Simulation summary

CrI2 (P21), -3% uniaxial strain along [100], other dimensions held
functional: DFT-LDA
largest spin moment on one atom: 3.857 μB
observed: unstrained CrI2 (Cmc21): ordered moment = 2.95 μB (for Cr, 8 K, time-of-flight neutron powder diffraction)

LaCo9In2 (P4/mbm, No. 127)
functional: DFT (PBE)
largest spin moment on one atom: 1.470 μB

NdOI (P4/nmm, No. 129), pressure: 2 GPa
functional: r2SCAN meta-GGA
largest spin moment on one atom: 2.675 μB

gadolinium scandate (P3m1, No. 156), at the lattice parameters of LaScO3
functional: DFT (PBEsol)
largest spin moment on one atom: 6.772 μB

EuBi3 (P4/mmm)
functional: optB88-vdW+U
largest spin moment on one atom: 6.741 μB

Mg6Eu2YNi9 (P6/mmm, No. 191)
functional: PBE+U
largest spin moment on one atom: 6.730 μB

vanadium(III) oxide chloride, two-dimensional crystal
functional: PBE+U
largest spin moment on one atom: 1.852 μB

MgMnS2 (C2/m, No. 12)
functional: DFT (PBE)
largest spin moment on one atom: 4.260 μB

NdTaO4 (P2/c), +2% biaxial strain in the (010) plane
functional: DFT (PBEsol)
largest spin moment on one atom: 2.810 μB
mean in-plane stress, positive in tension: 5.260 GPa

V3O2F4 (Pmn21), on the lattice of Mn3O2F4
functional: RPBE
largest spin moment on one atom: 2.255 μB

PtFe2O4 (Imma, No. 74)
functional: r2SCAN meta-GGA
largest spin moment on one atom: 3.690 μB

Cr2S2O9 (Fdd2, No. 43)
functional: r2SCAN meta-GGA
largest spin moment on one atom: 1.150 μB

rutile nickel(II) fluoride (P42/mnm, No. 136), uniaxially strained by -0.8% along [110]
functional: PBEsol+U
largest spin moment on one atom: 1.823 μB
observed: unstrained NiF2 (rutile, P42/mnm): ordered moment = 2 μB (for Ni)

Rb4MnPd3F12 (Cmmm)
functional: PBE+U
largest spin moment on one atom: 4.610 μB

Y2Mn5Co12 (R-3m, No. 166)
functional: DFT (PBE)
largest spin moment on one atom: 1.180 μB

RbKCrO3 (Cmce, No. 64)
functional: PBE+U
largest spin moment on one atom: 1.920 μB

hexagonal PrH3O3
functional: DFT-LDA
largest spin moment on one atom: 2.080 μB

Bi2CrMnO6 (C2/c, No. 15)
functional: PBE+U
largest spin moment on one atom: 3.870 μB

LaGd3O6 (P3m1, No. 156)
functional: r2SCAN+rVV10
largest spin moment on one atom: 6.856 μB

HfTiV2O8 (Cm)
functional: HSE06 hybrid DFT
largest spin moment on one atom: 0.724 μB

2H-barium manganite (P63/mmc, No. 194)
functional: PBEsol+U
largest spin moment on one atom: 3.047 μB
observed: ordered moment = 1.31 μB (for Mn, 1.7 K, neutron powder diffraction)

CuFeHf2O6 (R3)
functional: r2SCAN+rVV10
largest spin moment on one atom: 4.069 μB

Ag5NiF8 (R-3m)
functional: PBE+U
largest spin moment on one atom: 1.840 μB

YCo9Al2 (I41/amd)
functional: DFT (PBE)
largest spin moment on one atom: 1.300 μB